Computed values

crystal	symmetry	case	method	remark	total (electronic + ionic) dielectric constant	measured
scandium indium gallium oxide (ScInGa2O6)	No. 156	at 2 GPa	DFT-PBEsol	-	20	-
Al4PAs3	No. 160	-1.5% biaxial strain in the (0001) plane	DFT-PBEsol	-	11	-
magnesium zinc oxide (MgZnO2)	No. 160	+1.6% biaxial strain in the (0001) plane	DFT-PBEsol	-	8	-
beta-Si3N4	P63/m	+3.6% biaxial strain in the (0001) plane, other dimensions held	DFT-PBEsol	-	9	unstrained Si3N4 (β, P63/m): static permittivity = 9.12 (at 10 GHz)
TaLi2SbO6	No. 148	-	DFT-PBE	-	32	-
tungsten molybdenum sulfide (W3MoS8)	No. 187	-0.75% biaxial strain in the (0001) plane	PBE+D3(BJ)	-	12	-
scandium indium oxide (ScInO3)	No. 8	-	DFT (r2SCAN)	-	17	-
AlB2N3	Imm2	-	DFT-PBE	-	9	-
ZnSnO2	I4mm	-	PBE+D3(BJ)	doubtful	11	-
HfGeO4	No. 65	on the lattice of HfSiO4	DFT-PBE	-	18	-
MgZnSe2	P3m1	-0.5% uniaxial strain along [1-100]	DFT-PBE	-	9	-
yttrium gallium nitride (Y3GaN4)	No. 156	at 16 GPa	DFT-PBE	doubtful	197	-
Al2AsP	No. 160	+1.5% biaxial strain in the (11-20) plane, other dimensions held	DFT-PBEsol	-	11	-
NaCl-type BaTe	-	+3.6% uniaxial strain along [001], other dimensions held	DFT-PBEsol	-	14	-
indium aluminum nitride (InAlN2)	No. 156	-	DFT-PBEsol	doubtful	11	-
wurtzite BeO	P63mc	+1.12% shear strain between [0001] and [11-20]	DFT-PBEsol	-	7	unstrained BeO (P63mc): static permittivity = 6.5 (298 K)
wurtzite ZnS	-	+1.5% biaxial strain in the (10-10) plane, other dimensions held	DFT-PBEsol	-	9	unstrained ZnS (sphalerite, F-43m): static permittivity = 8.3 (mineral)
gallium nitride (GaN)	-	+3% biaxial strain in the (0001) plane	DFT-PBEsol	-	11	unstrained GaN (wurtzite, P63mc): static permittivity = 8.9 (298 K)
CdSbS2Br	No. 12	+3% uniaxial strain along [100], other dimensions held	DFT (r2SCAN)	-	36	-
aluminum arsenide (AlAs)	-	+1.5% biaxial strain in the (001) plane	DFT-PBE	-	12	unstrained AlAs (F-43m): static permittivity = 10.06 (300 K, derived from the measured refractive index)
NaCl-type TlBr	-	-1.2% uniaxial strain along [001]	DFT-PBEsol	-	18	unstrained TlBr (BCC, Pm-3m): static permittivity = 29.8 (300 K)
In2GaAlO6	P-6m2	+2.25% uniaxial strain along [0001], other dimensions held	DFT-PBEsol	-	12	-
NaH	Fm-3m	+2% biaxial strain in the (001) plane, other dimensions held	DFT-PBE	-	12	-
cadmium magnesium telluride (CdMg3Te4)	No. 8	-	DFT-PBEsol	-	9	-
scandium indium aluminum nitride (Sc2InAlN4)	No. 166	-	DFT-PBEsol	-	37	-
scandium aluminum oxide (ScAlO3)	No. 161	-2.4% uniaxial strain along [0001]	DFT-PBEsol	-	16	-
Na6CdBr8	Fm-3m	-	DFT-PBEsol	-	6	-
CaBrCl	No. 10	+2.4% biaxial strain in the (001) plane, other dimensions held	DFT-PBEsol	-	8	-
MgS	P3m1	-	DFT (r2SCAN)	-	6	MgS (rock salt, Fm-3m): static permittivity = 11
HfZrSi2O8	I-4m2	-	DFT-PBE	-	13	-
HfSiC2	No. 160	-	DFT-PBEsol	doubtful	17	-
LaScO3	P21/m	on the lattice of LaYO3	DFT-PBEsol	-	22	unstrained LaScO3 (Pnma): static permittivity = 30 (298 K)